According to PBEsol, rhombohedral Mn2Te3 (R-3c, No. 167) (-1.6% biaxial strain parallel to (0001)) has a lattice constant a of 6.552 Å, a ρ of 7.592 g/cc, a first-shell Te bond distance (max.) of 2.620 Å and a strain component in the direction normal to (0001) of 1.060 %.
At the r2SCAN level, orthorhombic RbFeO2 (rubidium ferrite) (Pna2_1, No. 33) shows a largest local spin magnetic moment μ_spin of 3.820 μ_B. In the lab, RbFeO2 (Pbca) shows an ordered moment of 3.925 μB (for Fe, neutron powder diffraction).
According to LAK, hexagonal-diamond germanium (remark: doubtful: it includes the strain energy of another functional's geometry) has a relative energy (diamond lattice taken as zero) of 20.33 meV/atom.
According to r2SCAN, tetragonal TaSbO5 (I4mm, No. 107) has a CBM effective mass of 1.00 m_0.
At the r2SCAN level, CsCl-type RuSi (Pm-3m) (remark: without LO-TO splitting) shows an ω_max(Γ) of 232 1/cm.
According to r2SCAN, tetragonal Sr2RuTaO6 (P4/mmm, No. 123) (+0.8% biaxial strain parallel to (001)) has a magnetic moment of 0.1 μB/atom.
According to revPBE+D3(BJ), CsH2PO4 (P21/m) (+1.5% biaxial strain in the (001) plane, other dimensions held) (remark: doubtful) has a directionally averaged hole effective mass (harmonic mean) of 5.958 m_0.
According to PBEsol, tetragonal AlTiNbO6 (P4_2nm, No. 102) (+1% uniaxial strain parallel to [110]) has a lattice constant a of 4.601 Å, a length of lattice vector c of 8.811 Å, a ρ of 4.696 g/cc, a ⟨dNN⟩ of 1.926 Å, a distance from oxygen to the closest atom in its first coordination shell of 1.895 Å and a first-shell O bond distance (max.) of 2.012 Å.
At the r2SCAN level, L10 CoPt shows a magnetic moment of 1.2 μB/atom. Experimentally, it has a net moment of 1.2 μB/atom.
At the SCAN level, hcp Zn (P63/mmc) (at 6 GPa) shows a DOS within ~0.2 eV of EF of 0.160 states/eV per atom and a ⟨vF⟩ of 15.21 10⁵ m/s.
At the LDA level, vacancy-ordered double perovskite rubidium hexachloroplatinate shows a calculated bandgap of 1.7 eV.
At the PBEsol level, rhombohedral ordered Mg0.4Zn0.6S (R3m, No. 160) (+3% biaxial strain parallel to (0001)) shows a CBM effective mass of 0.19 m_0.
At the PBEsol level, Al8As7Sb (Pm) (+1% biaxial strain in the (001) plane) shows a mean atomic volume of 24 A^3/atom.
According to PBE, β-zirconium molybdate (+1% uniaxial strain parallel to [100]) has a mean atomic volume of 14 A^3/atom. In experiments on unstrained ZrMo2O8 (C2/c), the volume is 13.00 Å³/atom (diffraction).
At the LDA level, tetragonal BaWGe (P4/nmm, No. 129) shows a DOS within ~0.2 eV of EF of 0.462 states/eV per atom.
At the PBEsol level, rhombohedral Pt3Pb2TeS (R3m, No. 160) (remark: doubtful) shows a DOS within ~0.2 eV of EF of 0.287 states/eV per atom.